Relaxed structures from a DFT study of interstitial Co in Y2O3 (Ia-3)

They can include metastable forms and reference structures, such as a clean host or a free molecule. Learned potentials proposed many of the starting structures, and made any amorphous part.

A periodic cell (CoO96Y64, charge +2, atomic moments summing to 2.9 μB), relaxed in r2SCAN:
161
Lattice="-10.6087 -10.6087 0 -10.6087 0 -10.6087 0 -10.6087 -10.6087" pbc="T T T"
O -12.102 -11.982 -20.172
O -14.865 -14.418 -19.838
O -17.286 -16.96 -19.729
Y -13.618 -15.911 -18.579
Y -12.917 -10.603 -18.567
Y -15.913 -13.263 -18.216
Y -10.604 -7.959 -18.22
O -17.285 -14.869 -17.406
O -14.528 -11.653 -17.402
O -9.234 -9.582 -17.396
O -16.958 -19.724 -17.298
O -14.867 -17.409 -17.294
O -11.639 -12.107 -17.28
O -19.725 -17.295 -16.957
O -14.4 -14.539 -16.95
O -12.104 -9.237 -16.949
Y -10.787 -15.867 -15.982
Y -13.281 -18.242 -15.921
Y -15.915 -15.915 -15.91
Y -18.565 -13.605 -15.912
Y -13.272 -12.903 -15.915
Y -15.895 -10.624 -15.914
Y -10.629 -10.585 -15.9
Y -7.956 -8.3 -15.912
Y -10.606 -5.306 -15.914
O -14.417 -19.845 -14.875
O -17.405 -17.295 -14.867
O -12.101 -14.519 -14.856
O -14.417 -9.239 -14.855
O -9.143 -11.977 -14.828
O -11.656 -17.386 -14.569
O -9.141 -15.023 -14.583
O -16.957 -14.423 -14.533
O -14.865 -12.103 -14.531
O -9.564 -9.116 -14.526
O -11.654 -6.8 -14.53
O -14.533 -16.967 -14.42
O -19.845 -14.87 -14.417
O -11.979 -11.672 -14.391
O -6.679 -9.582 -14.428
Y -15.918 -18.568 -13.603
Y -10.624 -13.256 -13.595
Y -18.226 -15.913 -13.262
Y -2.996 -10.603 -13.257
Y -12.928 -15.925 -13.247
Y -13.601 -10.621 -13.246
Y -8.295 -10.589 -13.235
Y -12.903 -5.302 -13.244
Y -10.609 -18.551 -12.93
Y -15.916 -13.266 -12.919
Y -5.3 -13.236 -12.903
Y -10.611 -7.958 -12.914
O -11.985 -20.161 -12.114
O -9.23 -16.93 -12.086
O -14.53 -14.869 -12.102
O -17.291 -11.647 -12.106
O -6.683 -11.644 -12.088
O -11.99 -9.567 -12.096
O -9.236 -6.352 -12.095
O -11.641 -14.424 -11.993
O -20.181 -12.093 -11.995
O -9.566 -12.117 -11.989
O -14.877 -9.119 -11.985
O -4.259 -9.114 -11.986
O -6.349 -6.804 -11.989
O -11.656 -3.809 -11.986
O -12.103 -17.293 -11.659
O -3.811 -11.982 -11.652
O -17.404 -14.535 -11.648
O -6.778 -14.515 -11.606
O -14.421 -11.992 -11.645
O -9.116 -9.234 -11.642
O -12.105 -6.685 -11.646
Y -10.615 -21.205 -10.616
Y -7.964 -18.231 -10.59
Y -15.903 -15.918 -10.628
Y -10.619 -15.918 -10.587
Y -13.261 -13.607 -10.607
Y -18.564 -12.902 -10.631
Y -7.958 -12.902 -10.584
Y -15.909 -10.621 -10.602
Y -10.613 -10.621 -10.613
Y -5.298 -10.596 -10.6
Y -13.261 -8.305 -10.608
Y -2.652 -8.299 -10.608
Y -7.949 -7.622 -10.625
Y -15.887 -5.303 -10.586
Y -10.634 -5.303 -10.629
Y -13.261 -2.988 -10.607
O -9.118 -14.535 -9.567
O -12.1 -11.992 -9.57
O -17.405 -9.234 -9.573
O -6.789 -9.216 -9.556
O -14.416 -6.685 -9.569
O -3.81 -6.684 -9.556
O -9.135 -3.907 -9.608
O -9.564 -17.413 -9.226
O -14.88 -14.424 -9.222
O -16.956 -12.117 -9.226
O -6.34 -12.093 -9.221
O -11.645 -9.12 -9.23
O -1.045 -9.114 -9.23
O -9.567 -6.793 -9.222
O -11.992 -14.869 -9.113
O -9.23 -11.647 -9.109
O -14.532 -9.567 -9.12
O -3.928 -9.552 -9.101
O -6.683 -6.321 -9.129
O -11.982 -4.254 -9.104
O -9.229 -1.035 -9.128
Y -10.605 -13.265 -8.296
Y -15.911 -7.958 -8.301
Y -5.304 -7.943 -8.286
Y -10.613 -2.627 -8.312
Y -8.329 -5.282 -8.11
Y -8.295 -15.913 -7.953
Y -18.227 -10.589 -7.98
Y -12.92 -10.62 -7.969
Y -7.599 -10.617 -7.966
Y -2.985 -5.317 -7.968
Y -10.624 -7.992 -7.635
Y -5.289 -2.647 -7.62
O -14.543 -11.672 -6.824
O -9.229 -9.557 -6.798
O -11.992 -6.377 -6.844
O -1.38 -6.358 -6.795
O -9.564 -14.423 -6.682
O -11.657 -12.103 -6.684
O -6.337 -9.131 -6.678
O -9.515 -3.808 -6.686
O -4.256 -6.778 -6.646
O -6.772 -4.415 -6.632
O -12.105 -9.239 -6.36
O -3.812 -3.91 -6.36
O -6.769 -1.368 -6.387
O -6.793 -11.984 -6.342
O -9.06 -6.645 -6.309
Y -13.25 -12.903 -5.301
Y -15.893 -10.585 -5.316
Y -10.626 -10.624 -5.301
Y -7.956 -8.43 -5.303
Y -2.632 -7.634 -5.294
Co -7.955 -5.423 -5.302
Y -7.957 -2.802 -5.303
Y -5.125 -5.258 -5.233
O -9.119 -11.984 -4.265
O -6.852 -6.646 -4.296
O -1.513 -3.93 -4.266
O -9.576 -9.131 -3.928
O -6.398 -3.81 -3.921
O -4.274 -1.498 -3.936
O -11.994 -11.653 -3.814
O -6.684 -9.557 -3.809
O -3.921 -6.377 -3.763
Y -10.609 -13.263 -3
Y -5.288 -7.992 -2.971
Y -8.314 -10.618 -2.641
Y -7.584 -5.282 -2.496
O -3.931 -4.255 -1.503
O -6.346 -6.794 -1.384
O -9.124 -9.216 -1.051

A periodic cell (CoO48Y32, charge +1, atomic moments summing to 2 μB), relaxed in r2SCAN:
81
Lattice="0 0 -10.6087 0 10.6087 0 10.6087 0 0" pbc="T T T"
Y 7.957 2.322 -10.607
Y 2.638 2.992 -10.529
O 3.807 1.383 -9.561
O 6.788 3.939 -9.582
O 1.479 6.699 -9.605
O 9.126 9.25 -9.6
O 9.579 1.507 -9.256
O 1.015 3.85 -9.253
O 6.329 6.801 -9.251
O 9.225 6.356 -9.151
O 4.262 9.133 -9.241
O 6.687 1.056 -9.135
O 3.922 4.274 -9.121
O 1.382 9.582 -9.139
Y 5.314 2.66 -8.315
Y 10.601 7.976 -8.329
Y 2.997 0.001 -7.972
Y 8.306 0.016 -7.979
Y 2.295 5.344 -7.982
Y 7.599 5.328 -7.975
Y 10.588 2.682 -7.641
Y 5.304 7.978 -7.623
O 1.37 1.07 -6.834
O 9.217 4.287 -6.821
O 3.911 6.371 -6.816
O 6.678 9.598 -6.804
O 4.278 1.497 -6.702
O 6.32 3.84 -6.7
O 1.031 6.819 -6.711
O 9.573 9.151 -6.701
O 9.113 1.407 -6.37
O 1.485 3.961 -6.394
O 6.775 6.7 -6.352
O 3.814 9.255 -6.348
Y 2.652 2.349 -5.427
Y 5.306 0.022 -5.31
Y 10.605 0.033 -5.334
Y 7.943 3.024 -5.348
Y 5.282 5.332 -5.324
Y 10.6 5.326 -5.326
Y 2.636 7.639 -5.34
Y 7.952 8.327 -5.327
O 6.81 1.396 -4.274
O 9.109 6.71 -4.288
O 1.471 9.252 -4.304
O 3.742 3.922 -4.184
O 9.533 3.831 -3.962
O 1.128 1.571 -3.925
O 6.675 4.304 -3.85
O 4.248 6.833 -3.948
O 6.345 9.138 -3.94
O 3.903 1.151 -3.778
O 1.357 6.393 -3.834
O 9.229 9.605 -3.84
Y 5.4 2.679 -2.996
Y 10.583 7.983 -3.024
Y 7.613 0.002 -2.662
Co 2.647 2.683 -2.679
Y 8.289 5.341 -2.683
Y 2.969 5.427 -2.665
Y 2.324 10.53 -2.682
Y 10.502 2.666 -2.347
Y 5.321 7.972 -2.321
O 1.394 4.193 -1.568
O 9.225 1.04 -1.497
O 6.672 6.347 -1.508
O 3.936 9.563 -1.512
O 6.368 1.512 -1.384
O 4.166 3.774 -1.416
O 9.556 6.816 -1.407
O 1.044 9.12 -1.397
O 1.541 1.417 -1.154
O 9.093 3.949 -1.07
O 6.793 9.243 -1.056
O 3.823 6.703 -1.04
Y 0.009 0.014 -0.02
Y 5.301 0.018 -0.017
Y 5.297 5.31 -0.015
Y 10.595 5.324 -0.035
Y 7.947 7.624 -0.019
Y 2.657 8.316 -0.006

A periodic cell (CoO48Y32, charge +4, net moment 1 μB), relaxed in HSE06:
81
Lattice="0 0 -10.6087 0 10.6087 0 10.6087 0 0" pbc="T T T"
Y 2.662 2.989 -10.606
O 3.816 1.388 -9.564
O 6.773 3.964 -9.614
O 1.47 6.673 -9.544
O 4.189 9.104 -9.255
O 8.786 9.104 -9.266
O 9.545 1.47 -9.238
O 1.051 3.805 -9.226
O 6.658 1.113 -9.104
O 3.93 4.295 -9.146
O 6.646 7.124 -9.105
O 1.34 9.613 -9.139
O 9.104 6.646 -8.784
Y 5.261 2.674 -8.307
Y 0.209 7.966 -8.244
Y 2.985 0.036 -7.97
Y 7.666 5.095 -7.967
Co 7.956 7.955 -7.956
Y 8.246 0.207 -7.944
Y 2.318 5.266 -7.942
Y 5.094 7.945 -7.667
Y 0.042 2.628 -7.605
O 6.807 9.265 -7.127
O 1.373 1.008 -6.766
O 9.254 4.189 -6.808
O 3.964 6.298 -6.772
O 9.267 8.787 -6.807
O 4.253 1.496 -6.686
O 6.367 3.832 -6.674
O 1.114 6.807 -6.657
O 7.125 6.807 -6.645
O 3.833 9.237 -6.367
O 9.14 1.339 -6.298
O 1.488 3.914 -6.348
Y 5.22 0.041 -5.251
Y 2.642 2.312 -5.306
Y 7.97 2.985 -5.266
Y 5.252 5.219 -5.262
Y 0.003 5.3 -5.301
Y 2.675 7.606 -5.26
Y 0.041 0.051 -5.22
Y 7.945 8.245 -5.095
O 6.766 1.372 -4.295
O 3.828 3.917 -4.265
O 1.498 9.226 -4.253
O 9.104 6.657 -4.19
O 6.299 9.139 -3.964
O 1.039 1.474 -3.918
O 9.565 3.816 -3.915
O 4.295 6.766 -3.931
O 3.918 1.038 -3.828
O 6.686 4.253 -3.806
O 1.389 6.347 -3.816
O 9.238 9.543 -3.833
Y 5.307 2.642 -2.99
Y 0.037 7.941 -2.985
Y 7.606 0.042 -2.675
Y 2.99 5.306 -2.661
Y 8.306 5.26 -2.628
Y 2.314 10.604 -2.642
Y 10.605 2.66 -2.314
Y 5.266 7.969 -2.318
O 9.226 1.049 -1.497
O 1.386 4.264 -1.475
O 6.674 6.367 -1.47
O 3.915 9.564 -1.487
O 6.347 1.487 -1.388
O 4.265 3.827 -1.386
O 1.008 9.145 -1.373
O 9.614 6.771 -1.339
O 3.806 6.685 -1.05
O 6.808 9.254 -1.113
O 1.476 1.385 -1.039
O 9.146 3.93 -1.008
Y 7.967 7.665 -0.208
Y 0.084 5.261 -0.052
Y 5.262 5.251 -0.084
Y 5.301 0.002 -0.002
Y 0.053 0.084 -0.041
Y 7.942 2.317 -0.037
Y 2.628 8.305 -0.043

A periodic cell (CoO48Y32, charge +3), relaxed in HSE06:
81
Lattice="0 0 -10.6087 0 10.6087 0 10.6087 0 0" pbc="T T T"
Y 2.658 2.999 -10.607
O 3.812 1.391 -9.568
O 6.772 3.958 -9.608
O 1.482 6.675 -9.547
O 4.199 9.11 -9.255
O 8.847 9.126 -9.304
O 9.547 1.482 -9.236
O 1.05 3.809 -9.22
O 6.658 1.104 -9.11
O 3.93 4.295 -9.141
O 6.608 7.065 -9.127
O 1.345 9.607 -9.141
O 9.127 6.607 -8.845
Y 5.268 2.673 -8.309
Y 0.169 7.966 -8.249
Y 2.987 0.027 -7.973
Y 7.662 5.135 -7.967
Co 7.956 7.955 -7.955
Y 8.25 0.168 -7.944
Y 2.317 5.274 -7.939
Y 5.135 7.945 -7.663
Y 0.036 2.629 -7.602
O 6.785 9.304 -7.064
O 1.374 1.006 -6.771
O 9.254 4.198 -6.802
O 3.959 6.304 -6.771
O 9.306 8.848 -6.783
O 4.254 1.493 -6.692
O 6.365 3.82 -6.676
O 1.104 6.8 -6.657
O 7.063 6.783 -6.605
O 3.822 9.235 -6.365
O 9.14 1.344 -6.304
O 1.491 3.911 -6.344
Y 5.244 0.025 -5.281
Y 2.645 2.304 -5.305
Y 7.973 2.987 -5.274
Y 5.282 5.244 -5.278
Y 0.004 5.299 -5.3
Y 2.673 7.603 -5.268
Y 0.025 0.021 -5.245
Y 7.944 8.249 -5.135
O 6.771 1.373 -4.296
O 3.836 3.922 -4.274
O 1.494 9.219 -4.253
O 9.111 6.657 -4.199
O 6.305 9.141 -3.958
O 1.03 1.466 -3.922
O 9.569 3.812 -3.911
O 4.296 6.771 -3.93
O 3.923 1.029 -3.836
O 6.692 4.254 -3.809
O 1.392 6.343 -3.813
O 9.236 9.546 -3.821
Y 5.306 2.645 -3
Y 0.028 7.938 -2.987
Y 7.604 0.035 -2.673
Y 2.999 5.304 -2.658
Y 8.309 5.267 -2.63
Y 2.304 10.607 -2.646
Y 10.607 2.657 -2.305
Y 5.275 7.972 -2.316
O 9.221 1.049 -1.494
O 1.381 4.273 -1.467
O 6.676 6.364 -1.482
O 3.911 9.567 -1.49
O 6.343 1.49 -1.392
O 4.274 3.835 -1.381
O 1.008 9.14 -1.374
O 9.607 6.77 -1.344
O 3.809 6.691 -1.05
O 6.802 9.254 -1.104
O 1.468 1.381 -1.03
O 9.141 3.929 -1.007
Y 7.967 7.661 -0.168
Y 5.277 5.28 -0.06
Y 5.3 0.003 -0.003
Y 0.023 0.059 -0.026
Y 7.939 2.314 -0.029
Y 0.06 5.277 -0.023
Y 2.63 8.307 -0.035

A periodic cell (CoO48Y32, charge +2, net moment 3 μB), relaxed in HSE06 with forces of up to 0.12 eV/Å left:
81
Lattice="0 0 -10.6087 0 10.6087 0 10.6087 0 0" pbc="T T T"
O 3.808 1.389 -9.593
O 6.782 3.922 -9.589
O 1.457 6.701 -9.642
O 9.106 9.234 -9.599
O 9.556 1.492 -9.258
O 1.032 3.815 -9.248
O 3.913 4.282 -9.171
O 6.331 6.793 -9.25
O 4.255 9.111 -9.248
O 1.369 9.577 -9.158
O 6.67 1.059 -9.143
O 9.214 6.357 -9.142
Y 5.289 2.663 -8.318
Y 10.593 7.98 -8.347
Y 2.267 5.326 -8.142
Y 2.994 0.007 -8.024
Y 7.598 5.294 -8.017
Y 8.284 10.606 -8.007
Y 10.584 2.615 -7.665
Y 5.316 7.971 -7.647
O 9.211 4.224 -6.865
O 1.366 1.036 -6.818
O 6.671 9.544 -6.848
O 4.252 1.469 -6.718
O 6.347 3.833 -6.684
O 3.814 6.183 -6.656
O 1.073 6.796 -6.724
O 9.553 9.114 -6.709
O 9.102 1.365 -6.385
O 6.794 6.694 -6.385
O 3.833 9.232 -6.414
O 1.532 3.956 -6.343
Y 10.421 5.346 -5.403
Y 5.328 0.008 -5.348
Y 10.561 0.005 -5.326
Y 2.638 2.169 -5.334
Y 7.943 2.954 -5.335
Co 2.64 5.17 -5.333
Y 5.464 5.349 -5.268
Y 2.634 7.801 -5.339
Y 7.942 8.329 -5.335
O 6.783 1.365 -4.283
O 3.746 3.952 -4.325
O 9.091 6.694 -4.285
O 1.446 9.232 -4.256
O 1.022 1.469 -3.951
O 9.54 3.831 -3.985
O 1.461 6.186 -4.013
O 6.33 9.114 -3.964
O 3.912 1.033 -3.853
O 4.198 6.795 -3.948
O 6.675 4.226 -3.806
O 9.215 9.544 -3.826
Y 5.3 2.62 -3.008
Y 10.569 7.971 -3.025
Y 8.288 5.292 -2.653
Y 7.602 10.604 -2.664
Y 2.282 0.009 -2.646
Y 3.011 5.322 -2.529
Y 10.596 2.666 -2.347
Y 5.295 7.979 -2.326
O 9.215 1.058 -1.529
O 1.365 4.283 -1.497
O 6.672 6.357 -1.528
O 3.909 9.575 -1.514
O 6.328 1.491 -1.413
O 4.244 3.813 -1.417
O 9.555 6.792 -1.422
O 1.021 9.111 -1.423
O 1.469 1.389 -1.076
O 9.101 3.923 -1.08
O 6.778 9.233 -1.072
O 3.818 6.702 -1.032
Y 5.301 0.001 -0.017
Y 10.585 0.003 -0.043
Y 7.943 2.304 -0.031
Y 2.636 2.974 -0.028
Y 5.326 5.303 -0.027
Y 10.557 5.301 -0.034
Y 7.944 7.625 -0.031
Y 2.638 8.335 -0.03

A periodic cell (CoO48Y32, charge +1, net moment 2 μB), relaxed in HSE06 with forces of up to 0.12 eV/Å left:
81
Lattice="0 0 -10.6087 0 10.6087 0 10.6087 0 0" pbc="T T T"
Y 0.019 0.01 -10.606
Y 2.661 3.012 -10.601
Y 7.974 7.623 -10.593
Y 2.675 8.308 -10.521
O 3.841 1.396 -9.591
O 6.799 3.943 -9.58
O 9.142 9.242 -9.567
O 1.51 6.693 -9.546
O 9.595 1.497 -9.232
O 1.06 3.833 -9.227
O 6.351 6.809 -9.24
O 4.299 9.153 -9.239
O 6.704 1.052 -9.139
O 3.937 4.275 -9.128
O 9.243 6.363 -9.123
O 1.397 9.578 -9.109
Y 5.326 2.67 -8.315
Y 0.003 7.967 -8.302
Y 3.026 0.041 -7.969
Y 8.329 0.02 -7.961
Y 2.32 5.304 -7.958
Y 7.622 5.324 -7.966
Y 0.017 2.675 -7.607
Y 5.34 7.987 -7.623
O 1.409 1.069 -6.798
O 9.246 4.291 -6.786
O 3.947 6.376 -6.815
O 6.711 9.589 -6.801
O 4.284 1.511 -6.696
O 6.359 3.848 -6.69
O 1.045 6.8 -6.688
O 9.604 9.146 -6.684
O 6.812 6.712 -6.357
O 3.833 9.261 -6.38
O 9.152 1.4 -6.344
O 1.505 3.95 -6.338
Y 2.668 7.645 -5.405
Y 0.029 0.033 -5.31
Y 5.325 0.02 -5.311
Y 2.681 2.335 -5.325
Y 7.976 3.026 -5.312
Y 0.012 5.322 -5.3
Y 5.324 5.335 -5.32
Y 7.983 8.33 -5.33
O 6.815 1.407 -4.27
O 3.85 3.949 -4.285
O 9.127 6.703 -4.26
O 1.569 9.229 -4.183
O 1.071 1.526 -3.933
O 9.58 3.838 -3.922
O 4.199 6.872 -3.91
O 6.396 9.139 -3.942
O 3.956 1.089 -3.82
O 6.699 4.298 -3.826
O 1.419 6.452 -3.765
O 9.253 9.605 -3.835
Y 5.343 2.676 -3.011
Y 10.536 7.983 -2.988
Y 7.638 0.035 -2.667
Y 2.34 0.117 -2.655
Y 3 5.231 -2.663
Co 2.682 7.984 -2.657
Y 8.317 5.311 -2.649
Y 0.001 2.67 -2.305
Y 5.421 7.974 -2.328
O 3.92 9.496 -1.56
O 9.254 1.049 -1.49
O 1.388 4.257 -1.497
O 6.702 6.351 -1.481
O 6.373 1.508 -1.394
O 4.273 3.822 -1.384
O 9.561 6.815 -1.374
O 1.143 9.085 -1.403
O 3.777 6.723 -1.132
O 6.829 9.25 -1.057
O 1.494 1.398 -1.031
O 9.136 3.937 -1.046
Y 5.335 0.021 -0.015
Y 7.978 2.318 -0.001
Y 0.019 5.322 -0.005
Y 5.315 5.317 -0.005

A periodic cell (CoO48Y32, net moment 1 μB), relaxed in HSE06 with forces of up to 0.16 eV/Å left:
81
Lattice="0 0 -10.6087 0 10.6087 0 10.6087 0 0" pbc="T T T"
Y 2.628 2.981 -10.596
O 3.859 1.392 -9.595
O 6.772 3.93 -9.57
O 1.472 6.661 -9.569
O 9.091 9.225 -9.565
O 9.491 1.541 -9.253
O 1.028 3.836 -9.233
O 6.335 6.791 -9.23
O 4.266 9.104 -9.241
O 1.338 9.452 -9.218
O 6.663 1.041 -9.126
O 3.912 4.256 -9.119
O 9.198 6.319 -9.131
Y 5.309 2.666 -8.313
Y 10.562 7.886 -8.28
Co 0.749 0 -7.957
Y 3.193 0.001 -7.958
Y 8.282 0 -7.958
Y 2.303 5.305 -7.957
Y 7.581 5.304 -7.958
Y 10.562 2.723 -7.636
Y 5.308 7.944 -7.601
O 9.199 4.291 -6.782
O 3.913 6.352 -6.796
O 6.664 9.569 -6.79
O 1.338 1.157 -6.695
O 4.265 1.506 -6.674
O 6.333 3.819 -6.683
O 1.027 6.774 -6.682
O 9.491 9.069 -6.663
O 9.093 1.384 -6.349
O 1.473 3.947 -6.347
O 6.773 6.68 -6.345
O 3.859 9.217 -6.319
Y 5.311 0.004 -5.284
Y 2.632 2.329 -5.283
Y 7.941 3.001 -5.304
Y 5.282 5.306 -5.302
Y 10.598 5.308 -5.292
Y 2.629 7.628 -5.319
Y 7.926 8.289 -5.291
Y 10.563 10.59 -5.247
O 3.799 3.932 -4.254
O 9.1 6.679 -4.252
O 6.787 1.387 -4.25
O 1.47 9.229 -4.247
O 1.031 1.489 -3.907
O 9.546 3.816 -3.927
O 4.239 6.798 -3.929
O 6.328 9.126 -3.916
O 3.914 1.055 -3.811
O 6.664 4.263 -3.814
O 1.366 6.355 -3.811
O 9.202 9.546 -3.789
Y 5.287 2.659 -2.993
Y 10.592 7.947 -2.99
Y 2.298 0.002 -2.652
Y 7.592 -0.001 -2.652
Y 2.978 5.303 -2.654
Y 8.28 5.306 -2.654
Y 10.596 2.663 -2.316
Y 5.291 7.949 -2.313
O 9.203 1.064 -1.518
O 1.365 4.257 -1.493
O 6.663 6.345 -1.492
O 3.914 9.552 -1.497
O 6.329 1.486 -1.391
O 4.239 3.813 -1.376
O 9.546 6.793 -1.38
O 1.032 9.119 -1.4
O 1.468 1.38 -1.057
O 9.099 3.93 -1.056
O 3.797 6.677 -1.055
O 6.786 9.223 -1.055
Y 10.562 0.018 -0.058
Y 7.928 2.321 -0.013
Y 5.281 5.306 -0.003
Y 10.595 5.3 -0.013
Y 7.941 7.608 -0.004
Y 2.633 8.28 -0.022
Y 5.31 10.606 -0.024

A periodic cell (CoO48Y32, charge +5, net moment 2 μB), relaxed in HSE06:
81
Lattice="0 0 -10.6087 0 10.6087 0 10.6087 0 0" pbc="T T T"
O 3.805 1.384 -9.573
O 6.768 3.931 -9.578
O 1.507 6.731 -9.554
O 6.649 1.146 -9.21
O 1.009 3.878 -9.248
O 6.314 6.795 -9.225
O 4.202 9.133 -9.236
O 9.253 9.484 -9.185
O 10.117 1.267 -9.113
O 3.891 4.265 -9.142
O 9.189 6.356 -9.141
O 1.169 9.732 -8.921
Y 5.238 2.719 -8.313
Y 0.028 7.721 -8.307
Y 3.107 0 -7.957
Co 10.502 0.001 -7.957
Y 2.344 5.305 -7.958
Y 7.56 5.304 -7.958
Y 7.841 10.608 -7.958
Y 0.028 2.888 -7.608
Y 5.237 7.89 -7.601
O 1.169 0.878 -6.995
O 9.189 4.253 -6.773
O 3.891 6.344 -6.773
O 10.116 9.343 -6.803
O 9.254 1.124 -6.733
O 4.201 1.476 -6.679
O 6.314 3.814 -6.689
O 1.009 6.731 -6.667
O 6.649 9.462 -6.704
O 1.507 3.879 -6.362
O 6.768 6.678 -6.337
O 3.805 9.226 -6.342
Y 7.874 3.059 -5.276
Y 5.278 5.322 -5.299
Y 2.632 7.615 -5.288
Y 2.732 2.386 -5.242
Y 10.603 5.292 -5.246
Y 7.831 8.221 -5.175
Y 5.244 10.585 -5.239
Y 0.006 0.053 -5.034
O 6.842 1.347 -4.336
O 3.813 3.936 -4.252
O 9.113 6.677 -4.257
O 1.475 9.268 -4.218
O 1.102 1.556 -3.944
O 9.537 3.779 -3.935
O 4.245 6.804 -3.919
O 6.336 9.099 -3.88
O 3.951 1.07 -3.796
O 6.692 4.259 -3.836
O 1.365 6.348 -3.809
O 9.196 9.54 -3.831
Y 5.299 2.689 -3.001
Y 0.005 7.908 -2.994
Y 2.386 0.001 -2.653
Y 7.576 0.001 -2.653
Y 2.988 5.304 -2.653
Y 8.292 5.305 -2.653
Y 0.005 2.702 -2.312
Y 5.299 7.92 -2.305
O 9.197 1.069 -1.476
O 1.365 4.261 -1.497
O 6.692 6.351 -1.47
O 3.951 9.539 -1.51
O 6.337 1.511 -1.426
O 4.245 3.805 -1.387
O 9.536 6.83 -1.371
O 1.102 9.053 -1.362
O 1.475 1.342 -1.088
O 3.813 6.674 -1.054
O 9.113 3.932 -1.049
O 6.842 9.262 -0.97
Y 0.006 10.556 -0.273
Y 5.244 0.025 -0.067
Y 7.832 2.388 -0.13
Y 10.603 5.317 -0.06
Y 2.733 8.224 -0.063
Y 2.633 2.994 -0.018
Y 5.278 5.288 -0.007
Y 7.875 7.551 -0.029

A periodic cell (CoO48Y32, charge +3, net moment 2 μB), relaxed in HSE06:
81
Lattice="0 0 -10.6087 0 10.6087 0 10.6087 0 0" pbc="T T T"
O 3.831 1.38 -9.572
O 6.781 3.93 -9.604
O 1.463 6.684 -9.551
O 8.964 9.174 -9.395
O 9.57 1.502 -9.252
O 4.215 9.099 -9.262
O 1.059 3.814 -9.239
O 6.51 6.925 -9.202
O 1.381 9.614 -9.151
O 6.681 1.083 -9.111
O 3.938 4.286 -9.142
O 9.074 6.671 -8.735
Y 5.276 2.653 -8.316
Y 0.198 8.011 -8.241
Y 3.009 0.023 -7.975
Y 8.319 0.177 -7.977
Y 2.314 5.269 -7.952
Co 7.966 7.951 -7.963
Y 7.614 5.115 -7.95
Y 5.125 7.89 -7.686
Y 0.047 2.638 -7.61
O 6.857 9.229 -7.192
O 1.385 1.006 -6.785
O 9.251 4.209 -6.815
O 3.942 6.287 -6.776
O 4.264 1.478 -6.688
O 6.362 3.79 -6.674
O 1.108 6.802 -6.664
O 9.422 8.976 -6.724
O 6.968 6.727 -6.532
O 1.492 3.912 -6.354
O 3.86 9.217 -6.375
O 9.151 1.363 -6.322
Y 2.644 2.308 -5.311
Y 7.982 2.978 -5.278
Y 0.011 5.297 -5.309
Y 5.308 5.26 -5.289
Y 2.679 7.595 -5.27
Y 0.021 10.604 -5.276
Y 5.221 0.036 -5.249
Y 7.982 8.247 -5.144
O 6.778 1.363 -4.301
O 3.846 3.917 -4.278
O 1.503 9.213 -4.261
O 9.124 6.66 -4.207
O 6.33 9.129 -3.989
O 1.041 1.463 -3.934
O 9.579 3.811 -3.922
O 4.3 6.77 -3.937
O 3.925 1.032 -3.831
O 6.705 4.248 -3.813
O 1.399 6.336 -3.816
O 9.244 9.535 -3.805
Y 5.316 2.656 -2.998
Y 0.044 7.936 -2.985
Y 7.615 0.03 -2.679
Y 3.022 5.298 -2.668
Y 2.302 10.603 -2.65
Y 8.317 5.262 -2.639
Y 0.007 2.637 -2.32
Y 5.28 7.966 -2.333
O 9.227 1.044 -1.504
O 1.398 4.26 -1.487
O 6.688 6.366 -1.513
O 3.924 9.565 -1.502
O 6.353 1.481 -1.396
O 4.282 3.829 -1.384
O 1.024 9.132 -1.381
O 9.602 6.772 -1.329
O 3.821 6.688 -1.057
O 6.808 9.241 -1.111
O 1.477 1.375 -1.04
O 9.155 3.929 -1.017
Y 7.949 7.653 -0.174
Y 0.102 5.257 -0.069
Y 0.016 0.032 -0.028
Y 7.95 2.314 -0.04
Y 2.679 2.984 -0.007
Y 5.302 5.297 -0.042
Y 2.644 8.306 -0.048
Y 5.312 10.604 -0.009

A periodic cell (CoO48Y32, charge +2, net moment 1 μB), relaxed in HSE06:
81
Lattice="0 0 -10.6087 0 10.6087 0 10.6087 0 0" pbc="T T T"
Y 2.654 3.004 -10.607
O 3.811 1.384 -9.569
O 6.763 3.913 -9.608
O 1.477 6.687 -9.544
O 6.389 6.841 -9.257
O 8.896 9.139 -9.326
O 9.56 1.487 -9.231
O 1.041 3.825 -9.218
O 4.211 9.115 -9.249
O 6.669 1.078 -9.107
O 3.919 4.276 -9.134
O 1.35 9.598 -9.137
O 9.121 6.557 -8.915
Y 5.272 2.656 -8.315
Y 0.132 7.985 -8.241
Y 2.989 0.018 -7.968
Y 7.624 5.151 -7.988
Co 7.956 7.955 -7.956
Y 8.289 0.151 -7.924
Y 2.314 5.284 -7.944
Y 5.172 7.926 -7.671
Y 0.031 2.646 -7.596
O 6.791 9.353 -6.997
O 1.385 1.026 -6.778
O 9.243 4.224 -6.805
O 3.954 6.313 -6.775
O 4.262 1.477 -6.694
O 6.352 3.815 -6.681
O 1.092 6.795 -6.663
O 9.523 9.07 -6.655
O 7.016 6.772 -6.586
O 3.827 9.224 -6.368
O 9.149 1.389 -6.304
O 1.493 3.918 -6.343
Y 5.27 0.01 -5.298
Y 2.649 2.298 -5.305
Y 7.972 2.998 -5.283
Y 0.001 5.305 -5.303
Y 5.295 5.263 -5.286
Y 2.667 7.605 -5.275
Y 0.015 10.603 -5.279
Y 7.99 8.297 -5.178
O 6.786 1.369 -4.293
O 3.843 3.924 -4.284
O 9.115 6.673 -4.22
O 1.505 9.22 -4.241
O 6.332 9.129 -3.959
O 1.053 1.486 -3.911
O 9.569 3.818 -3.913
O 4.287 6.777 -3.936
O 3.935 1.021 -3.84
O 6.693 4.255 -3.816
O 1.389 6.343 -3.812
O 9.242 9.556 -3.779
Y 5.305 2.645 -3.002
Y 0.025 7.945 -2.979
Y 7.603 0.022 -2.662
Y 3 5.298 -2.656
Y 2.303 0.004 -2.647
Y 8.31 5.28 -2.641
Y 10.607 2.657 -2.301
Y 5.278 7.966 -2.324
O 9.219 1.047 -1.487
O 1.368 4.281 -1.463
O 6.67 6.355 -1.524
O 3.915 9.568 -1.491
O 6.344 1.484 -1.39
O 4.25 3.816 -1.392
O 1.017 9.134 -1.367
O 9.58 6.782 -1.344
O 3.799 6.69 -1.063
O 6.797 9.238 -1.084
O 1.46 1.378 -1.019
O 9.127 3.933 -1.01
Y 7.922 7.614 -0.126
Y 0.009 0.039 -0.017
Y 7.941 2.304 -0.02
Y 0.034 5.292 -0.005
Y 5.288 5.308 -0.025
Y 2.636 8.306 -0.028
Y 5.302 10.606 0
